We ran DFT (PBEsol) on As3Mo2 (C2/m, no. 12) (-0.8% equibiaxial strain in (001)) and found that its volume is 16.7 Å³ per atom.
We ran DFT (r2SCAN) on Ge3SiV4Zr4 (Pm, no. 6) and found that its volume is 16.7 Å³ per atom.
When Pt3V2Zn (P4/mmm, no. 123) is calculated with DFT (PBEsol), the volume is 13.9 Å³ per atom.
We ran DFT (PBEsol) on NaCa2Fe2N3 (Cc) and found that its volume is 14.1 Å³ per atom.
When Al5Co2Ta (I4/mmm, no. 139) (external pressure of 6 GPa) is calculated with TM, the volume is 12.9 Å³ per atom.
We ran HSE12s on CuAuLi8 (I41/a) (-1% biaxial strain in the (001) plane) and found that its volume is 16.4 Å³ per atom.
When Mn5CoNi (R3m) (-1% biaxial strain in the (0001) plane) is calculated with DFT (r2SCAN), the volume is 10.2 Å³ per atom.
We ran PET-MAD-S 1.6 (machine-learned potential) on As4Ga3N4Sb5 (R3m, no. 160) and found that its volume is 22.6 Å³ per atom.
We ran DFT (PBEsol) on Cu2PuSi2 (I4/mmm, no. 139) and found that its volume is 15.3 Å³ per atom.
When Al6BP6Sb (R3m, no. 160) is calculated with DFT (PBEsol), the volume is 20.3 Å³ per atom.
When CuNi2 (P-3m1, no. 164) (+0.75% equibiaxial strain in (0001)) is calculated with DFT (PBEsol), the volume is 10.8 Å³ per atom.
We ran optB88-vdW on AlAuBrI3 (P1, no. 1) and found that its volume is 37.7 Å³ per atom.
We ran hybrid DFT (HSE06) on Hg4PbS2Se4Zn (Cm, no. 8) and found that its volume is 28.5 Å³ per atom.
We ran DFT (PBEsol) on B5N3As2 (Cm) (-1% biaxial strain in the (001) plane) and found that its volume is 8.5 Å³ per atom.
We ran hybrid DFT (HSE06) on AsCa2PPbSn (P4mm, no. 99) and found that its volume is 27.3 Å³ per atom.
We ran r2SCAN+D3(BJ) on Mo6Al7 (R-3m) (-1% uniaxial strain along [0001]) and found that its volume is 14.5 Å³ per atom.
When As2Sn2Te5 (P-3m1, no. 164) (-0.5% equibiaxial strain in (0001)) is calculated with r2SCAN+rVV10, the volume is 29.6 Å³ per atom.
We ran rMS-RPBEl on LiZrPdAl (P4/nmm) and found that its volume is 16.4 Å³ per atom.
We ran DFT (PBEsol) on LaMg2Si2 (P-3m1) and found that its volume is 24.0 Å³ per atom.
When t-LaO4V (+1% uniaxial strain parallel to [100]) is calculated with SOGGA, the volume is 14.9 Å³ per atom. As measured, unstrained LaO4V (P21/c) has a volume of 13.90 Å³/atom (293 K, diffraction).
We ran vdW-DF-C09 on Ba2O9SrZr3 (Cmm2, no. 35) (remark: doubtful) and found that its volume is 14.6 Å³ per atom.
When cubic Laves phase Pt2Pu is calculated with DFT (r2SCAN), the volume is 19.0 Å³ per atom. Measurements on it find a volume of 18.53 Å³/atom (diffraction).
When Al4AsSb3 (I-42m, no. 121) is calculated with vdW-DF-C09, the volume is 27.9 Å³ per atom.
When Sr2CuInO3S (P4/nmm) is calculated with DFT (PBEsol), the volume is 15.9 Å³ per atom.
When Cl6SnTl2 (Fm-3m, no. 225) is calculated with DFT (PBEsol), the volume is 26.7 Å³ per atom. Experiment gives it a volume of 27.53 Å³/atom (diffraction).
When SeSn3Te2 (C2/c, no. 15) (-2.4% equibiaxial strain in (001)) is calculated with DFT (r2SCAN), the volume is 29.9 Å³ per atom.
When Co6P4Zr (P-6m2, no. 187) is calculated with DFT (r2SCAN), the volume is 11.3 Å³ per atom.
We ran LAK on BaClO6Rh (P312, no. 149) and found that its volume is 13.9 Å³ per atom.
When MnNiO8Te2 (P-3m1, no. 164) is calculated with DFT (PBEsol), the volume is 13.2 Å³ per atom.
When Nb5Cd (Cmmm) is calculated with DFT (PBEsol), the volume is 17.8 Å³ per atom.
When TiSn2NbSe8 (P3m1) is calculated with rVV10, the volume is 25.0 Å³ per atom.
When Ga2SSe (Cm, no. 8) (-2% uniaxial strain parallel to [100]) is calculated with PET-OMat-S+D3(BJ) (machine-learned potential) (remark: doubtful: it relaxed to a cell whose proportions differ from the given one's by over 8%), the volume is 23.1 Å³ per atom.